Simulation summary

We ran GGA-PBEsol on HfCo2Sn intermetallic (#131) and found that its atomic volume is 14.9 Å³/atom. Measurements on HfCo2Sn (Fm-3m) find a volume of 15.03 Å³/atom (diffraction).